Computed values

| Crystal | Symmetry | Case | Method | Result | measured |
|---|---|---|---|---|---|
| LaSi2NbO8 | I-4m2 | - | PBEsol | compression modulus 186 GPa | - |
| CoRuGeSi | P4mm | (110) surface, 4.4 Å film | PBEsol | density of states N(E) averaged over approximately EF ± 0.2 eV 1.151 states/eV per atom | - |
| CsAg3S2 | C2/m | - | PBEsol | a-axis length 15.82 Å; b-axis length 4.247 Å; c lattice constant 8.972 Å; crystal density 6.230 g/cm3; average nearest-neighbor distance 2.645 Å; angle β between the conventional lattice vectors a and c 112.9 ° | a = 16.175, b = 4.325, c = 8.98 Å (Guinier powder X-ray diffraction, on the paper's own axes) |
| PdNi2 | P-3m1 | - | PBEsol | average volume per atom 12.0 Å³ per atom | - |
| ZnO | F-43m | (110) surface, 11.3 Å film | rigid-ion Morse (force field) | surface energy γ 1.29 J/m² | - |
| IrNiCu | P3m1 | - | SCAN | average volume per atom 12.1 Å³ per atom | - |
| tantalum pentoxide | C2/m | neutral vacancy on the Ta sublattice (V_Ta), 28-site supercell | PBEsol | net spin magnetic moment per cell 5 Bohr magnetons; largest on-site spin moment 1.380 Bohr magnetons | - |
| TaMoSe4 | P-6m2 | neutral H interstitial, 24-atom cell | rev-vdW-DF2 | largest displacement magnitude among host-lattice atoms 0.048 Å | - |